Experimentally, ZnSiO3 (C2/c) has a volume of 11.05 Å³/atom (diffraction). SevenNet-l3i5 (machine-learned potential) predicts that ZnSiO3 in Pnma has a V/N of 8.6 Å^3/atom. DFT-r2SCAN predicts that an Y₂TeS(11-20) slab in P6₃/mmc (4.0 Å thick) has an average nearest-neighbour interatomic distance of 2.734 Å, an extent of the slab's atomic coordinates along the surface normal of 3.461 Å and a shortest interatomic distance d_min of 2.636 Å. optB86b-vdW gives FePtPd₆Ni₈ in Cmmm a near-Fermi-level density of states (DOS, window half-width ≈ 0.4 eV) of 1.349 states/eV per atom, a spin polarisation in the vicinity of the Fermi level of -49.13 % and a largest single-site spin moment (m_max) of 3.035 μB. HSEsol predicts that BaSbAsP in C2 has a near-Fermi-level density of states (DOS, window half-width ≈ 0.4 eV) of 0.040 states/eV per atom. DFT-PBEsol gives As at the Se position (site 3 of 3) in a sheet of In₄Se₃S (substitution level 1/12) (remark: doubtful) an ionisation energy of 5.76 eV. DFT-r2SCAN predicts that a SrSn₄(110) slab in Cmcm (18.3 Å thick) (remark: doubtful) has a near-Fermi-level density of states (DOS, window half-width ≈ 0.2 eV) of 0.469 states/eV per atom. r2SCAN+SOC gives Sn at the In position (site 1 of 3) in AuInBi in P3m1 (substitution level 1/12) (remark: doubtful: this method may have relaxed the cell to another structure than the given one) an energy of substitution of 0.39 eV. DFT-r2SCAN predicts that the (001) surface of Rh2ZnIn5 in P42/m (10.7 Å film) has a specific surface energy of 1.23 J/m2. TASK gives a two-dimensional (2D) nanosheet of WSSe in Pm (1 layer thick) an ionisation energy of 5.44 eV. DFT-r2SCAN gives a WTiO₄(110) slab in Pmc2₁ (7.2 Å thick) an EA of 4.35 eV. WC predicts that a neutral Ga vacancy (site 2 of 4) in La2Au3Ga5 in P-4m2 (30-atom cell) has a near-Fermi-level density of states (DOS, window half-width ≈ 0.4 eV) of 0.486 states/eV per atom. DFT-HSE06 gives a neutral Mo-on-Te antisite defect (next to 3 Mo) in WMo₃S₄Te₄ in Pmm2 (24-atom cell, μi = μi(pure element)) (remark: doubtful: it includes the strain energy of another functional's geometry) a formation energy E_f of 4.48 eV.